{"compound": "Li2Bi2Ta2O9", "space_group": "Pbam", "method": "r²SCAN", "net moment [μB per atom]": 0.00}
{"compound": "Na3CuC4", "space_group": "R-3m", "method": "r²SCAN", "net moment [μB per atom]": 0.00}
{"compound": "Fe3O2F5", "space_group": "P-1", "method": "r2SCAN+U", "density [g/cm³]": 4.34, "energy above competing phases [meV/atom]": 29}
{"compound": "AgVCl6", "space_group": "R-3", "method": "r2SCAN+rVV10", "energy of formation [eV per atom]": -1.12}
{"compound": "KFe2(PO4)2", "space_group": "R-3", "method": "r²SCAN", "density [g/cm³]": 3.32, "energy above competing phases [meV/atom]": 31, "cohesive energy [eV/atom]": 5.21}
{"compound": "CoNiAl2", "space_group": "P4/mmm", "method": "r²SCAN", "density [g/cm³]": 6.14, "energy above competing phases [meV/atom]": -3, "cohesive energy [eV/atom]": 4.75, "states at Fermi level [per eV per atom]": 0.33}
{"compound": "Gd2O", "space_group": "R-3m", "method": "r²SCAN", "energy of formation [eV per atom]": -1.96}
{"compound": "Th(PO4)F", "space_group": "P21/m", "method": "r²SCAN", "net moment [μB per atom]": 0.00}
{"compound": "Li5Sn", "space_group": "Cmcm", "method": "GGA-PBE", "energy of formation [eV per atom]": -0.29}
{"compound": "Cu2ZnO4", "space_group": "Fd-3m", "method": "r²SCAN", "largest atomic moment [μB]": 1.03, "magnetisation [T]": 0.66}
{"compound": "EuPdZn", "space_group": "Pnma", "method": "r²SCAN", "bulk modulus [GPa]": 69}
{"compound": "CoO", "space_group": "P42/mnm", "experimental value": "CoO (Fm-3m): ordered moment 3.864 μB (for Co, 100 K, neutron powder diffraction)", "method": "r2SCAN+U+rVV10", "largest atomic moment [μB]": 2.44, "magnetisation [T]": 0.00, "lead of parallel spins over the best other order [meV per magnetic atom]": -55}
{"compound": "Zr2Te3Br", "space_group": "P21/m", "method": "r2SCAN+rVV10", "net moment [μB per atom]": 0.00}
{"compound": "C2S2Cl4", "space_group": "P21/c", "method": "r2SCAN+D4", "energy of formation [eV per atom]": 0.00}
{"compound": "SrSiB2O6", "space_group": "Ama2", "method": "GGA-PBE", "volume [Å³ per atom]": 11.1}
{"compound": "LaAlSi", "space_group": "I41md", "method": "r²SCAN", "bulk modulus [GPa]": 82}